Calculated properties

SevenNet-0 (machine-learned potential) predicts that hexagonal Y-Fe compound YFe5 (P6/mmm) (-2% biaxial strain parallel to (0001)) has a volume of 14 Å³ per atom. Measurements on unstrained YFe5 (P6/mmm) find a volume of 13.90 Å³/atom (diffraction).
r2SCAN+D3(BJ)-ATM predicts that monoclinic ordered Sc0.875In0.125N (C2/m) (-1% biaxial strain parallel to (010)) has a volume of 11 Å³ per atom.
PBE+U predicts that AgCuCrO3 (Pnna) has a largest spin moment on one atom of 2.950 μB.
HSE06@PBE gives cubic Mg2OsH6 (magnesium osmium hydride) (Fm-3m) (+1.5% biaxial strain parallel to (111)) a calculated band gap of 4.6 eV.
SevenNet-0 (machine-learned potential) predicts that tetragonal bismuth tantalate (BiTaO4) (I41/amd) has a volume of 16 Å³ per atom. In the lab, BiTaO4 (Pnna) shows a volume of 13.72 Å³/atom (diffraction).
DFT (PBEsol) predicts that rhombohedral RuCo3Si4 (ruthenium cobalt silicide) (R3) (sheared by +4.5% between the [0001] and [1-100] axes) has a density of states within about 0.2 eV of the Fermi level of 0.600 states/eV per atom, a spin polarisation near the Fermi level of -33.07 %, a largest spin moment on one atom of 0.244 μB, an energy relative to the unstrained cell of 7.870 meV/atom and a shear stress of 5.005 GPa.
PET-OMAD-S (machine-learned potential) gives orthorhombic ordered Mg0.5Cd0.5F2 (Cmmm) (+1.5% biaxial strain parallel to (010)) an energy relative to the unstrained cell of 4.254 meV/atom and a mean in-plane stress, positive in tension of 3.345 GPa.
PBE+U gives Rb3FeSi2O7 (C2/c) a largest spin moment on one atom of 4.240 μB.